Simulation summary

| Crystal | Space group | System | Functional | Remark | Result | measured |
|---|---|---|---|---|---|---|
| Fe2CoNi2 | #8 | - | DFT-PBE | doubtful: the average over energy may be far from the value at the Fermi level itself, and can even change the other way | density of states within about 0.4 eV of the Fermi energy 1.034 states/eV per atom | - |
| InGaAlSb3 (010) surface | #44 | 8.9 Å thin film | HSE06@PBE | - | valence band maximum below the vacuum level 4.89 eV | - |
| ScCd3 (0001) surface | #194 | 4.8 Å thin film | rev-vdW-DF2 | doubtful: it includes the strain energy of another functional's geometry | surface energy γ 0.93 J m⁻² | - |
| TiSn3S4Se4 | #160 | - | DFT (LDA) | - | calculated Eg 0.00 eV | - |
| MoSeTe | #8 | two-dimensional structure, 2 monolayers | DFT (LDA) | doubtful | electron affinity (EA) 4.07 eV | - |
| Hf4N3 | R3m | neutral N vacancy (site 1 of 3), 28-atom cell, Hf-rich | PET-OMat-S (machine-learned potential) | - | formation enthalpy 0.38 eV | - |
| ordered In0.8Al0.2As | #82 | - | PET-OMat-S (machine-learned potential) | - | E_form -0.28 eV atom⁻¹ | - |
| ordered CdS0.5Se0.5 | #115 | neutral Se monovacancy, 32-atom simulation cell, with respect to the elemental phases | DFT-r2SCAN | - | formation enthalpy 3.17 eV | - |
| ScBi2AlO6 | #146 | - | DFT-r2SCAN | - | effective mass of electrons 0.54 mₑ | - |
| Pt3SSe5 | P31m | sheet, 1 layer | PBE+D3(BJ) | doubtful | electron affinity (EA) 4.40 eV | - |
| MgCoGeO4 | #74 | neutral O monovacancy (next to 1 Co, 1 Ge and 2 Mg), 28-atom supercell | DFT-HSE06 | - | calculated largest energy gap near the Fermi level 2.301 eV; calculated energy of the lowest unoccupied state relative to the highest occupied state 2.301 eV; total magnetization of the cell 0.000 μ_B; highest spin magnetic moment among all atomic sites 2.497 μ_B | - |
| WSSe | Pm | sheet, 3 layers | r²SCAN+D3(BJ)-ATM | doubtful | valence band maximum below the vacuum level 4.45 eV | - |
| InGa2Al2As5 (11-20) surface | #160 | 4.1 Å thin film | DFT-PBEsol | - | electron affinity (EA) 3.72 eV | - |
| ScVNO | #160 | - | PET-OMAD-S (machine-learned potential) | - | wavenumber of the lowest-lying optical phonon at the Brillouin zone centre (negative if imaginary) 244.2 cm^-1 | - |
| Si2CGe | #186 | neutral Si monovacancy (4-fold site), 32-atom supercell | DFT-r2SCAN | - | density of states within about 0.4 eV of the Fermi energy 0.148 states/eV per atom | - |
| rocksalt BaO (001) surface | - | 8.4 Å thin film | DFT-HSE06 | - | calculated Eg 2.94 eV | bulk BaO (Fm-3m): band gap 3.8 eV |
| BN (110) surface | #216 | 15.3 Å thin film | HSE06@PBE | - | electron affinity (EA) 3.58 eV | BN (cubic, F-43m): electron affinity -0.3 eV |
| Sb2Se3 | Pnma | - | HSE06+D3(BJ) | - | calculated direct band gap 1.269 eV | smallest direct gap 1.17 eV (orthorhombic, 298 K) |
| rock-salt KCl | Fm-3m | (001) surface, 12.5 Å film | DFT-HSE06 | - | valence band maximum below the vacuum level 7.22 eV | KCl (Fm-3m): ionisation energy 8.6 eV (slow-electron absorption) |
| Hf5CN4 | #166 | neutral N monovacancy (site 1 of 2), 30-atom supercell | DFT-PBE | - | density of states within about 0.4 eV of the Fermi energy 0.285 states/eV per atom | - |
| lonsdaleite (C) | - | neutral H interstitial, 72-atom simulation cell, with respect to the elemental phases | r²SCAN+rVV10 | doubtful: it includes the strain energy of another functional's geometry | formation enthalpy 5.20 eV | - |
| Sn2SiC (11-20) surface | #160 | 3.8 Å thin film | PET-OMat-S (machine-learned potential) | - | surface energy γ 0.46 J m⁻² | - |
| ordered Hf0.8Zr0.2N | #166 | neutral Zr-on-Hf antisite (site 2 of 2), 30-atom supercell | DFT-PBEsol | - | density of states within about 0.4 eV of the Fermi energy 0.307 states/eV per atom | - |
| rhombohedral KNbO3 | #160 | Na dopant on a K site, 1 of 7 replaced | DFT-PBEsol | - | substitution energy E_sub 0.29 eV | - |
| Mg3As2P4 | #215 | - | DFT-r2SCAN | - | density of states within about 0.4 eV of the Fermi energy 0.256 states/eV per atom | - |
| C40 TaGe2 (0001) surface | - | 13.6 Å thin film | DFT-r2SCAN | - | vacuum work function 4.45 eV | - |
| AlSb | #156 | neutral Al monovacancy, (0001) biaxial strain ε = -0.75%, 36-atom cell, Al-rich limit | DFT-PBEsol | doubtful | formation enthalpy 2.26 eV | - |
| Cd2MgZnS2Se2 | Fmm2 | - | DFT-PBE | - | vL (polycrystal) 4.225 km s⁻¹; speed of sound (shear waves, polycrystal) 2.083 km s⁻¹; elastic Debye temperature θD 236.5 K | - |
| L12 PtNi3 (111) surface | #221 | 6.3 Å thin film | DFT-r2SCAN | doubtful | magnetization M 0.81 μB per atom | - |
| W2SSe3 | P-6m2 | neutral Se-on-S antisite, 36-atom cell | r²SCAN+D3(BJ) | - | mean outward displacement of first-shell atoms from the defect site 0.044 Å; largest displacement of a host atom 0.050 Å | - |
| Be (11-20) surface | #194 | 13.6 Å thin film | PET-OMAD-S (machine-learned potential) | - | surface energy γ 2.33 J m⁻² | Be (hcp, P63/mmc): mean surface energy 1 J/m² |
| NaOH | #57 | Li dopant on a Na site, 1 of 8 replaced | DFT-PBEsol | - | lattice parameter a 3.089 Å; b 5.938 Å; c-axis length 6.127 Å; average distance from the impurity site to the 12 nearest atoms 2.406 Å; relative change in volume per atom -1.557 % | - |